Simulation summary

compound & symmetry & theory & average volume per atom [A^3/atom] & experimental value \\
\hline
ordered CoGe$_{1.5}$Sn$_{0.25}$Si$_{0.25}$ & Cm & PET-OMat-S (machine-learned potential) & 15.0 & - \\
Ag$_2$O$_3$ & Fdd2 & DFT (PBEsol) & 12.3 & volume 12.36 Å³/atom (diffraction) \\
Cs2MnCl4Br2 & I4/mmm & MACE-MPA-0 (machine-learned potential) & 35.0 & - \\
Hf5SSe9 & Cm & rev-vdW-DF2 & 24.6 & - \\
Sn$_3$S$_4$Se$_2$ & C2/m & SevenNet-l3i5+D3(BJ) (machine-learned potential) & 23.9 & - \\
Cs$_2$SrMnBr$_6$ & P$\bar{3}$m1 & r2SCAN+rVV10 & 36.3 & - \\
TiVNi$_2$SiGe$_3$ & C2/m & DFT (r2SCAN) & 13.3 & - \\
Sr2CuS2O & Immm & vdW-DF-C09 & 19.9 & - \\
Li2SOH2 & Pmn21 & DFT (r2SCAN) & 10.9 & - \\
IrNi$_2$Ge$_2$Si & P4mm & MACE-MPA-0 (machine-learned potential) & 13.9 & - \\
YZnAsO & R-3m & SevenNet-0 (machine-learned potential) & 17.8 & - \\
In3GaTe10 & Cm & rev-vdW-DF2 & 34.1 & - \\
MgZrAg & P4/nmm & MACE-MPA-0 (machine-learned potential) & 20.6 & - \\
ScPdIn2 & Cmcm & DFT (r2SCAN) & 20.5 & - \\
SrHN & Cmcm & DFT (r2SCAN) & 15.0 & - \\
rhombohedral KNbO3 & R3m & DFT (r2SCAN) & 13.0 & KNbO3 (P4mm): volume 12.98 Å³/atom (diffraction) \\